DFT results

Cu2BeSiSe4 [I-42m] was studied in Boltzmann equation in r2SCAN, where its fraction of the phonon thermal conductivity carried by interband tunneling at 300 K (r2SCAN BTE) equals 1.60 %, its max-to-min anisotropy ratio of the phonon thermal conductivity at 300 K from r²SCAN BTE calculations equals 1.26, its minimum over directions of the lattice thermal conductivity κl at 300 K from r2SCAN Boltzmann transport equals 6.84 W/(m·K), its mean relative phonon linewidth at 300 K (BTE, r2SCAN) equals 1.47 % and its average lattice thermal conductivity at 300 K from the Boltzmann transport equation with r2SCAN equals 8.00 W/(m·K). Within r2SCAN+U, NiSeO4 [Cmcm] is found to have a K0 of 83 GPa. Within HSE06 hybrid DFT, SnZnLi₂S₄ [I-4, tetragonal] is found to have a computed Eg (direct) of 3.35 eV. In the lab, SnZnLi2S4 (Pc) shows a band gap of 2.87 eV (powder, diffuse reflectance). The (0001) face of Zr₃MgN₂Cl₆ [P3m1, trigonal] was studied in r2SCAN+rVV10, where its surface energy equals 0.12 J/m^2. Be2GeS4 [I-42m] was studied in r2SCAN+rVV10, where its elastic shear modulus equals 48 GPa and its E equals 116 GPa. Within SCAN, pyrochlore Rh₂Bi₂O₇ is found to have an atomic volume of 12.3 Å^3/atom. Within r2SCAN meta-GGA, ordered Mg₀.₈Hg₀.₂S [I4/m, tetragonal] is found to have an elastic shear modulus of 46 GPa and an E of 115 GPa. ilmenite-type TlSbO₃ [R-3, rhombohedral] (wavelength: 355, thickness: 2000, diameter: 80, bias: 5, gap: HSE06, bands: semilocal) was studied in HSE06, with r2SCAN's spin-orbit correction, where its computed bandgap of the photodiode absorber equals 3.27 eV. Within rev-vdW-DF2, MoLiOBrF₄ [P1, triclinic] is found to have a net spin moment of 0.00 Bohr magnetons per atom. Within r2SCAN meta-GGA, SbPO₄ (antimony(III) phosphate) [I4₁/amd, tetragonal] is found to have a net spin moment of 0.00 Bohr magnetons per atom. Within DFT (PBEsol), Be₃PtNiHf [P2₁3, cubic] is found to have a K0 of 192 GPa. Within r2SCAN meta-GGA, Cu₂CaNaO₄ [I4/mmm, tetragonal] is found to have a width of the transparency window above the lowest plasmon of 0.00 eV, a hyperbolic window width ΔE of 1.04 eV, a CIE 1976 a,b chroma of 10, a CIELAB L* of 62, an a* (+ red, − green) of -9 and a b* of 1. Within r2SCAN meta-GGA, InRu₄Sc₃ [Im-3m, cubic] is found to have an E_form of -0.47 eV per atom. Mo₂O₁₁P₂ [Pc, monoclinic] (temperature: 300) was studied in Boltzmann equation in r2SCAN+U, where its average lattice thermal conductivity at 300 K (r2SCAN+U) equals 2.03 W/(m·K), its lowest directional κL at 300 K (r2SCAN+U, phonon BTE) equals 1.55 W/(m·K), its ratio of κph along the most conductive direction to that along the least conductive (300 K, Boltzmann equation, r²SCAN+U) equals 1.78, its mean phonon Γ/ω at 300 K (r2SCAN+U BTE) equals 3.38 % and its wave-like tunneling fraction of the lattice thermal conductivity at 300 K from the Boltzmann transport equation with r2SCAN+U equals 21.19 %. Within HSE06 hybrid DFT, SbN (antimony nitride) [P6₃mc, hexagonal] is found to have a computed VBM–CBM gap of 1.82 eV. Within r2SCAN meta-GGA, Ni₂O₃ (nickel sesquioxide) [R-3c, rhombohedral] is found to have a K0 of 235 GPa.